Computed values

Within DFT (PBEsol), Ba substituting for K in KGeTe3 (space group P-1) (1 in 6) is found to have a computed largest gap near EF of 0.442 eV and a computed highest occupied to lowest unoccupied eigenvalue gap of 0.000 eV.
K2H2AlOF5 (space group #63) was studied in DFT (LDA) (remark: doubtful: it relaxed to a cell whose proportions differ from the given one's by over 8%), where its computed largest gap near EF equals 6.035 eV and its computed highest occupied to lowest unoccupied eigenvalue gap equals 6.035 eV.
Within TPSSh, a Ge_{Al} center (6-fold site) in sillimanite (Al2SiO5) (1 in 8) (remark: doubtful: a missing or small moment may come from starting with too little spin, or none) is found to have a computed largest gap near EF of 3.591 eV, a computed highest occupied to lowest unoccupied eigenvalue gap of 0.000 eV, a total magnetic moment per cell of 0.000 Bohr magnetons and a maximum spin magnetic moment on a single atom of 0.000 Bohr magnetons. In the lab, undoped Al2SiO5 (Pnma) shows a band gap of 9.1 eV (single crystal, XPS valence edge plus core-level electron energy loss onset).
Within HISS, a Se_{Ge} center in α-PbO2-type GeO2 (1 in 8) is found to have a computed largest gap near EF of 4.217 eV and a computed highest occupied to lowest unoccupied eigenvalue gap of 4.217 eV. In the lab, undoped GeO2 (rutile, P42/mnm) shows a band gap of 4.68 eV (10 K, optical absorption).
Within LC-ωPBE, a Sb_{N} center (site 5 of 5) in ordered In0.8Ga0.2N (space group #160) (1 in 15) is found to have a computed largest gap near EF of 5.158 eV and a computed highest occupied to lowest unoccupied eigenvalue gap of 5.158 eV. In the lab, In0.8Ga0.2N (alloy, P63mc) shows a band gap of 0.98 eV (film, 10 K, photoluminescence).
Within hybrid DFT (HSE06), anti-ReO3 Cu3N is found to have a computed largest gap near EF of 0.881 eV and a computed highest occupied to lowest unoccupied eigenvalue gap of 0.881 eV. In the lab, Cu3N (Pm-3m) shows a band gap of 1.75 eV.
A S_{O} center (next to 2 Ca and 2 Sn) in Ca3Sn2O7 (space group #36) (1 in 14) was studied in DFT (PBEsol), where its computed largest gap near EF equals 2.088 eV and its computed highest occupied to lowest unoccupied eigenvalue gap equals 2.088 eV.
An As_{O} center in orthorhombic HgO (1 in 16) was studied in M08-HX, where its computed largest gap near EF equals 3.677 eV, its computed highest occupied to lowest unoccupied eigenvalue gap equals 3.677 eV, its total magnetic moment per cell equals 1 Bohr magnetons and its maximum spin magnetic moment on a single atom equals 0.384 Bohr magnetons. In the lab, undoped HgO (Pnma) shows a band gap of 2.19 eV (photoconductivity).
Within hybrid DFT (HSE06), a Si_{Ge} center in HfGeO4 (space group #113) (1 in 4) is found to have a computed largest gap near EF of 4.582 eV and a computed highest occupied to lowest unoccupied eigenvalue gap of 4.582 eV.
Within DD-r²SCANH, ordered Mg0.2Zn0.8O (space group #71) is found to have a computed largest gap near EF of 4.104 eV and a computed highest occupied to lowest unoccupied eigenvalue gap of 4.104 eV. Experiment gives Mg0.2Zn0.8O (wurtzite, P63mc) a band gap of 3.58 eV (film, 300 K, UV-Vis transmittance and reflectance).
Within evGW0@r²SCAN, ZrMo2O8 (space group P-3m1) is found to have a computed largest gap near EF of 5.450 eV and a computed highest occupied to lowest unoccupied eigenvalue gap of 5.450 eV.
Within DD-r²SCANH, SrSiO3 (space group P-1) is found to have a computed largest gap near EF of 8.101 eV and a computed highest occupied to lowest unoccupied eigenvalue gap of 8.101 eV.
Within hybrid DFT (HSE06), a neutral Sn_{Zn} center in ordered Cd0.5Zn1.5SnO4 (space group #166) (28-atom cell) is found to have a computed largest gap near EF of 1.138 eV and a computed highest occupied to lowest unoccupied eigenvalue gap of 0.000 eV.
A Sc_{Ca} center (12-fold site) in Ca2AsH (space group #63) (1 in 16) was studied in optB88-vdW, where its computed largest gap near EF equals 1.008 eV and its computed highest occupied to lowest unoccupied eigenvalue gap equals 0.000 eV.
A neutral Zn vacancy (site 5 of 6) in MgZn6O7 (space group R3m) (42-atom cell) was studied in hybrid DFT (HSE06), where its computed largest gap near EF equals 1.721 eV, its total magnetic moment per cell equals 2 Bohr magnetons and its maximum spin magnetic moment on a single atom equals 0.593 Bohr magnetons.
Within PBEsol+D3(BJ), GaB4As5 (space group #8) is found to have a computed largest gap near EF of 0.363 eV and a computed highest occupied to lowest unoccupied eigenvalue gap of 0.363 eV.